{"formula": "tetragonal CHN", "case": "at 3 GPa", "xc": "HSE06+BSE", "electron–hole binding energy of the lowest direct excitonic state [eV]": 3.142, "lowest optically allowed excitonic transition energy [eV]": 5.866, "BSE refractive index at 589 nm": 1.740}
{"formula": "tetragonal cadmium diarsenide", "sg": "I4122", "case": "-1.6% uniaxial strain along [110]", "xc": "r²SCAN", "calculated lowest direct bandgap [eV]": 1.134}
{"formula": "D019 YMg3", "sg": "P63/mmc", "xc": "GGA-PBEsol", "formation energy per atom [eV per atom]": -0.08}
{"formula": "RbMoSeO6", "sg": "P312", "case": "+1% uniaxial strain along [11-20]", "xc": "AM05+U", "density of states N(E) averaged over approximately E_F ± 0.2 eV [states/eV per atom]": 0.193}
{"formula": "LiNbO3-type zinc metagermanate", "sg": "R3c", "case": "+2% uniaxial strain along [11-20]", "xc": "LDA", "strain energy [meV atom⁻¹]": 3.730, "longitudinal stress in uniaxial tension (+) or compression (−) [GPa]": 6.415}
{"formula": "rhombohedral RbAlC2O6", "sg": "R-3", "xc": "GGA-PBEsol", "stiffness matrix element C33 [GPa]": 63.93, "stiffness matrix element C44 [GPa]": 18.88, "Poisson's ratio ν_H in the Hill approximation": 0.270, "v_L (polycrystal) [km/s]": 5.897, "shear sound speed (polycrystalline) [km/s]": 3.313, "Debye temperature from elastic constants [K]": 477.4}
{"formula": "high-pressure delta-vanadium(V) oxide", "case": "+3% biaxial strain in the (010) plane", "xc": "r²SCAN+D3(BJ)-ATM", "calculated lowest direct bandgap [eV]": 1.768, "measured": "unstrained V2O5 (Pmmn): smallest direct gap 2.3 eV (powder, diffuse reflectance)"}
{"formula": "monoclinic B4N3P", "sg": "Cm", "case": "-1.5% biaxial strain in the (001) plane", "xc": "r²SCAN", "calculated band gap [eV]": 0.81}